| formula | symmetry | theory | remark | atomic volume [Å³ per atom] | observed |
|---|---|---|---|---|---|
| rock-salt AlP | - | PET-OMat-S (machine-learned potential) | - | 16.2 | - |
| Ga3PAsSb | Cm | PET-OMAD-S (machine-learned potential) | - | 23.5 | - |
| Si2GeC | P-4m2 | DFT (PBE) | - | 15.3 | - |
| Ge3Si5 | Cm | DFT (PBEsol) | - | 20.9 | - |
| Mg3STe2 | P-3m1 | PET-OMat-S (machine-learned potential) | - | 23.6 | - |
| NiAs-type SnCu | P63/mmc | DFT (LDA) | - | 17.7 | volume 19.33 Å³/atom (diffraction) |
| NiBi2 | C2/m | DFT (PBE) | - | 24.3 | - |
| CoFe2O4 | Fd-3m | DFT (PBEsol) | - | 9.2 | - |
| SiC | Iba2 | DFT (LDA) | - | 9.7 | SiC (27-layer polytype, R3m): volume 10.34 Å³/atom (diffraction) |
| CdZnO2 | R-3m | DFT (PBEsol) | - | 11.3 | - |
| Al3GaP4 | P-43m | GFN1-xTB (tight binding) | - | 21.7 | - |
| AgBiBa6N2 | P-6m2 | PET-OMAD-S (machine-learned potential) | - | 33.6 | - |
| rutile HfO2 | - | DFT (PBE) | - | 12.7 | HfO2 (P21/c): volume 11.53 Å³/atom (diffraction) |
| PtTe | R-3m | r2SCAN+rVV10 | - | 23.1 | volume 22.65 Å³/atom (diffraction) |
| AlB3P4 | P-43m | PET-OMat-S (machine-learned potential) | - | 14.0 | - |
| HfZr3Se2S6 | C2 | GFN1-xTB (tight binding) | - | 24.5 | - |
| cubic HgTe | F-43m | PET-OMat-S (machine-learned potential) | - | 37.1 | volume 33.70 Å³/atom (diffraction) |
| niccolite (NiAs) | - | DFT (LDA) | - | 13.5 | volume 14.07 Å³/atom (diffraction) |
| KO4Br | I41/a | SevenNet-l3i5 (machine-learned potential) | - | 17.6 | KO4Br (Pnma): volume 16.50 Å³/atom (diffraction) |
| Na2Zn3Te4 | P-43m | rSCAN | - | 30.0 | - |
| TaMoS4 | Pmmn | PBE+D3(BJ) | - | 18.0 | - |
| FeNiTlS2 | I-4m2 | SevenNet-0 (machine-learned potential) | not the ground state | 18.9 | - |
| Zn4CdS4Se | Cm | Stillinger-Weber (force field) | - | 21.5 | - |
| Mg3ZnSn2Ge2N8 | P1 | PET-OMat-S (machine-learned potential) | - | 13.1 | - |